Calculated properties

BaPdCuGa in R3m was studied in TPSS (remark: doubtful: it includes the strain energy of another functional's geometry), where its formation energy equals -0.41 eV/atom. ScMn2Sn2 in I4/mmm was studied in MACE-MPA-0 (machine-learned potential) (remark: not the ground state), where its elastic constant C44 equals 44.47 GPa and its Poisson's ratio (Hill average) equals 0.373. Within r2SCAN, W3Mo2 in Fmmm (-1.5% uniaxial deformation along [001]) is found to have a density of states within about 0.2 eV of the Fermi level of 0.459 states/eV per atom and a uniaxial stress, positive in tension of -5.684 GPa. Ce3Ni2B2N3 in I4/mmm ((001) in-plane biaxial strain of +1%) was studied in HSE06, where its density of states within about 0.2 eV of the Fermi level equals 0.555 states/eV per atom. rhombohedral BiFeO3 in R3c was studied in TM, where its largest spin moment on one atom equals 3.777 μB. In the lab, it shows an ordered moment of 4.11 μB (rhombohedrally distorted perovskite, single crystal, for Fe). ScPb2TaO6 in P2_1/c was studied in MACE-MPA-0+D3(BJ) (machine-learned potential), where its bulk modulus equals 162 GPa. Ta4Mo3 in I4mm was studied in r2SCAN, where its density equals 14.17 g/cm³, its mean distance to the nearest neighbour equals 2.776 Å, its lattice constant a equals 3.217 Å, its lattice constant c equals 22.91 Å and its shortest distance from Mo to another atom equals 2.732 Å. Within r2SCAN, ZrTaMo6 in Amm2 is found to have a volume of 16.5 Å³/atom. Within N12-SX, FeSi-type ruthenium monosilicide in P2_13 (+0.8% uniaxial deformation along [110]) is found to have a calculated band gap of 0.85 eV. As measured, unstrained RuSi (P213) has a band gap of 0.26 eV (electrical transport). Within r2SCAN, Rb3TaTe4 in I-43m ((001) in-plane biaxial strain of +1.2%) is found to have a mean electron effective mass of 0.84 m_e. carbon oxysulfide in R3m (pressurized to 2 GPa) was studied in HSE06+D3, where its calculated band gap equals 5.78 eV. Within HSE06+D3, C3H3N7O3 in P-1 ((100) in-plane biaxial strain of +1.6%) is found to have a lattice constant a of 5.075 Å, a lattice constant b of 7.880 Å, a lattice constant c of 9.558 Å, a density of 1.707 g/cm³, a mean distance to the nearest neighbour of 1.192 Å and a shortest distance from H to its first shell of neighbours of 1.027 Å. Cr4Mo in R-3m was studied in r2SCAN, where its volume equals 12.3 Å³/atom. AuSnP in C2 was studied in TM, where its formation energy equals -0.05 eV/atom. Zr2IrRu3 in R-3m was studied in PBEsol, where its volume equals 16.1 Å³/atom. B19 VPt in Pmma (+1.2% uniaxial deformation along [100]) was studied in LDA (remark: doubtful: the average over energy may be far from the value at the Fermi level itself, and can even change the other way), where its density of states within about 0.2 eV of the Fermi level equals 0.943 states/eV per atom. Within HISS, LaMnSbO6 in P312 ((0001) in-plane biaxial strain of -2%) is found to have a largest spin moment on one atom of 2.774 μB. Within r2SCAN+rVV10, RaSrCaFeS6 in F-43m is found to have a net magnetic moment of 0.35 μB/atom. Within HSE06+D3(BJ), niobium ditelluride in P-6m2 (uniaxial ε_[1-100] = -3%, ε⊥ = 0) is found to have a density of states within about 0.4 eV of the Fermi level of 0.576 states/eV per atom, an energy relative to the unstrained cell of 9.851 meV/atom and a uniaxial stress, positive in tension of -4.456 GPa. Fe4PtPd3 in P4/mmm was studied in EAM (force field), where its elastic constant C44 equals 86.71 GPa, its Poisson's ratio (Hill average) equals 0.360, its longitudinal speed of sound in a polycrystal equals 4.710 km/s, its transverse speed of sound in a polycrystal equals 2.202 km/s and its elastic Debye temperature equals 312.2 K. Within SevenNet-0 (machine-learned potential), AgCu2GaTe4 in I-42m is found to have a formation energy of -0.19 eV/atom. Within r2SCAN, Hf2PtGe in P2_1/m is found to have a density of states within about 0.2 eV of the Fermi level of 0.548 states/eV per atom. KLiNb2O6 in R3 was studied in HSE06, where its calculated smallest direct gap equals 5.602 eV. BaPbTeO6 in P312 was studied in r2SCAN+D3(BJ) (remark: doubtful), where its hole mass (harmonic mean over directions) equals 5.678 m_e. Within r2SCAN, UFe4C4 in I4/m is found to have a density of states within about 0.2 eV of the Fermi level of 0.715 states/eV per atom, a spin polarisation near the Fermi level of 1.02 % and a largest spin moment on one atom of 1.276 μB. Li3CrH6 in C2/m was studied in r2SCAN, where its volume equals 8.2 Å³/atom. ScIrTiSi2 in C2/m was studied in r2SCAN, where its density of states within about 0.2 eV of the Fermi level equals 0.423 states/eV per atom. Within B1WC, nitrogen in Cmcm is found to have a calculated band gap of 9.20 eV. When N2 (Pa-3) is measured, the optical gap is 8.5 eV (film, 6 K, VUV absorption). SnGeSi7C3 in Cm was studied in r2SCAN, where its volume equals 15.7 Å³/atom. Within r2SCAN, Ti2WCr3 in P4/mmm is found to have a density of states within about 0.2 eV of the Fermi level of 0.921 states/eV per atom, a spin polarisation near the Fermi level of -75.77 % and a largest spin moment on one atom of 2.333 μB. Within HSE06+D3(BJ), C7H3F2N in P2_1/m (pressurized to 2 GPa) (remark: without LO-TO splitting) is found to have a highest zone-center phonon frequency of 3286 cm-1. AuInO2 in R-3m was studied in LDA, where its volume equals 14.3 Å³/atom.